In the lab, Sr2MgSi2O7 (P-421m) shows a volume of 13.81 Å³/atom (293 K, diffraction). Within B3LYP, Sr-åkermanite (distrontium magnesium disilicate) (P-42_1m, #113) is found to have a cell volume per atom of 14 Å³ per atom.
Within rVV10, SnP2S6 (R3, #146) is found to have a cell volume per atom of 23 Å³ per atom.
When ZnIn2Te4 (I-4) is measured, the smallest direct gap is 1.87 eV (reflectivity). Within r2SCANh, ZnIn2Te4 (I-4) is found to have a calculated minimum direct band gap of 1.85 eV.
LiBH4 (Pnma) was studied in r2SCAN+D4, where its unit-cell parameter a equals 7.046 Å, its b lattice parameter equals 4.347 Å and its c equals 6.555 Å.
Experimentally, CdSnP2 (I-42d) has a formation enthalpy of -89.8 kJ/mol, or -0.233 eV/atom. chalcopyrite cadmium tin diphosphide (I-42d, #122) was studied in BLYP, where its enthalpy of formation equals -0.1 eV per atom.
Experimentally, CaMoO4 (I41/a) has a = 5.222, c = 11.425 Å (diffraction). Within optB86b-vdW, scheelite-type CaMoO4 (I41/a) is found to have a unit-cell parameter a of 5.225 Å and a c of 11.381 Å.
Experiment gives Rb2CO3 (P21/c) a volume of 17.98 Å³/atom (diffraction). dirubidium carbonate (P2_1/c, #14) was studied in PET-OMATPES (a learned potential that was trained on r2SCAN), at its own relaxed structure and not DFT's, where its cell volume per atom equals 18 Å³ per atom.
Within HSE06 hybrid DFT, tetragonal sodium tetrahydridoborate (P4_2/nmc, #137) is found to have an aggregate shear modulus of 10.3 GPa, an isotropic Young's modulus of 26.4 GPa and a polycrystalline Poisson's ratio ν of 0.281.
half-Heusler niobium iron antimonide was studied in rVV10, where its spin moment of niobium equals 0.00 μB and its spin moment of iron equals 0.00 μB.
In the lab, Ba3ZnSb2O9 (P63/mmc) shows a volume of 14.29 Å³/atom (diffraction). Ba3ZnSb2O9 (P63/mmc) was studied in r2SCAN0, where its cell volume per atom equals 14 Å³ per atom.
As measured, Bi12GeO20 (I23) has a volume of 15.82 Å³/atom (diffraction). Bi12GeO20 (I23, #197) was studied in r2SCAN meta-GGA, where its cell volume per atom equals 16 Å³ per atom.
As measured, K2Si4O9 (triclinic, P-1) has a formation enthalpy of -4315.8 kJ/mol (298 K). Within r2SCAN meta-GGA, K2Si4O9 (P63/m) is found to have an enthalpy of formation of -2.9 eV per atom.